First-principles data

[GGA-PBEsol] ZrSiO4 (I41/amd), (110) surface, 9.3 Å film: electron affinity χ = 3.38 eV
[vdW-DF] orthorhombic PtPdSi₂ (Pmn2₁, orthorhombic): average volume per atom = 16.1 Å^3/atom
[PBEsol+D3(BJ)] trigonal In₃GaTe₄ (P3m1, trigonal), Pb substitutional on In (PbIn) (site 2 of 3), on 1 of 12 sublattice sites (remark: doubtful: the moment doesn't fit the electron count, so bands are partly filled on this k-mesh): cell spin magnetic moment = 0.577 Bohr magnetons, highest spin moment of any atom = 0.053 Bohr magnetons
[rev-vdW-DF2] rhombohedral RuFeBr₆ (R3, rhombohedral), 2D form, 2-layer stack (remark: doubtful): energy of cleavage = 0.31 J m⁻²
[GGA-PBE] tetragonal Al₅P₄As (I4̄, tetragonal): stiffness matrix element C13 = 58.82 GPa, stiffness matrix element C33 = 121.0 GPa, stiffness matrix element C44 = 58.38 GPa, ν_H = 0.261, Vickers hardness H_V from an empirical formula = 6.846 GPa, polycrystalline P-wave velocity = 7.356 km/s
[GGA-PBE] monoclinic Zr₃Ti₂N₅ (C2/m, monoclinic): unit-cell parameter a = 9.973 Å, lattice parameter b = 4.486 Å, lattice constant c = 7.060 Å, volumetric mass density = 6.513 g/cm3, mean nearest-neighbour distance = 2.187 Å, cell angle beta (conventional cell) = 134.8 deg
[GGA-PBE] alpha-silicon nitride (P31c, trigonal), C substitutional on N (CN) (site 4 of 4), on 1 of 16 sublattice sites: theoretical maximum bandgap in the neighbourhood of the Fermi energy = 3.225 eV, theoretical occupied-unoccupied gap = 1.110 eV; vs experimental value: undoped Si3N4 (P31c): optical gap = 5.6 eV (powder, diffuse reflectance edge)
[HSE06@PBE] Ge2SSe (Pmc21), sheet, 2 layers: theoretical smallest direct gap = 1.852 eV; vs experimental value: bulk Ge2SSe (alloy, Pnma): smallest direct gap = 1.38 eV (polarised absorption and photoreflectance)
[GGA-PBEsol] NaLiGa2Te4 (I-4): enthalpy of formation = -0.54 eV/atom
[AM05] orthorhombic Y₄Sc₂In₂SN₇ (Imm2, orthorhombic), two widely spaced dopants (remark: doubtful): theoretical maximum bandgap in the neighbourhood of the Fermi energy = 0.278 eV
[PBE+D3] trigonal Cu₂InAlO₄(112̄0) slab (P3̄m1, trigonal), t_film = 6.1 Å: theoretical smallest direct gap = 0.419 eV
[GGA-PBEsol] tetragonal CoPtSi₄(101) slab (P4/mmm, tetragonal), t_film = 12.8 Å: mean nearest-neighbour distance = 2.330 Å, film thickness t from the outermost nuclear positions = 11.10 Å, minimum atomic pair distance r_min = 2.269 Å
[GGA-PBE] orthorhombic In₅As₃Sb₂(100) slab (Imm2, orthorhombic), t_film = 9.0 Å: valence band maximum below the vacuum level = 4.75 eV
[revPBE] SnGe₃S₄Se₄, 2D form: theoretical band gap = 0.36 eV
[GGA-PBEsol] rutile vanadium dioxide (P4₂/mnm, tetragonal), Ru substitutional on vanadium (Ru(V)), on 1 of 8 sublattice sites: unit-cell parameter a = 4.575 Å, lattice constant c = 2.781 Å, mean dopant-site bond length (CN = 6) = 1.984 Å, relative change in volume per atom = 0.659 %
[SevenNet-l3i5+D3(BJ) (machine-learned potential)] trigonal SnGeSSe₃ (P3m1, trigonal), Bi substitutional on Sn (BiSn), (0001)-oriented, in-plane biaxial strain of -1.6%, 1 of 4 sites doped: ΔE_sub = 0.89 eV
[GGA-PBEsol] monoclinic TiNbGeSi₃(100) slab (C2, monoclinic), t_film = 4.2 Å: specific surface energy = 1.77 J m⁻²
[r²SCAN] orthorhombic Hf₂Ta₃C₅(010) slab (Immm, orthorhombic), t_film = 9.0 Å: specific surface energy = 1.64 J m⁻²
[r2SCAN+SOC] face-centered cubic palladium(001) slab, t_film = 13.7 Å: theoretical band gap = 0.00 eV; vs experimental value: bulk Pd (Fm-3m): band gap = 0 eV (a metal, no gap)
[optB88-vdW] monoclinic SnPtSe₄ (C2/c, monoclinic), 2D form, 1 layer thick: enthalpy of formation = -0.29 eV/atom
[GGA-PBE] tetragonal GaAl₄As₅(100) slab (I4̄, tetragonal), t_film = 4.5 Å: valence band maximum below the vacuum level = 4.51 eV
[GGA-PBE] Zr3Te2S (R32), (10-10) surface, 9.2 Å film: workfunction = 3.59 eV
[GGA-PBE] tetragonal TaIrCo₂ (P4/mmm, tetragonal): unit-cell parameter a = 3.764 Å, lattice constant c = 3.712 Å
[HSE] orthorhombic GeSi₃(001) slab (Cmcm, orthorhombic), H-terminated 7.8 Å slab: theoretical smallest direct gap = 1.909 eV
[LDA] Sn2SiGeO8 (Imm2): harmonic mean of the directional hole effective masses = 1.365 mₑ
[GGA-PBE] orthorhombic PtCuSn₂(010) slab (Pnnm, orthorhombic), t_film = 7.1 Å: density of states within about 0.2 eV of the Fermi energy = 0.506 states/eV per atom
[r²SCAN] trigonal AlBN₂(112̄0) slab (P3m1, trigonal), t_film = 8.6 Å: valence band maximum below the vacuum level = 5.31 eV
[GGA-PBEsol] MoSiC2 (P63mc), (10-10) surface, 5.4 Å film (remark: doubtful): density of states within about 0.2 eV of the Fermi energy = 0.213 states/eV per atom
[GGA-PBEsol] hexagonal tin carbide (P6₃mc, hexagonal), neutral Sn vacancy (VSn) (site 2 of 2), 32-atom supercell at +0.8% (0001) epitaxial strain (remark: doubtful): cell spin magnetic moment = 0.111 Bohr magnetons, highest spin moment of any atom = 0.370 Bohr magnetons
[GGA-PBEsol] orthorhombic titanium monosilicide (Cmmm, orthorhombic), Mo substitutional on Ti (MoTi), on 1 of 16 sublattice sites: ΔE_sub = 0.91 eV
[GGA-PBEsol] tetragonal scheelite BVO(001) slab, t_film = 8.7 Å: theoretical band gap = 1.88 eV
[LDA] Nb4FeSe8 (C2/m), sheet, 1 layer: workfunction = 5.66 eV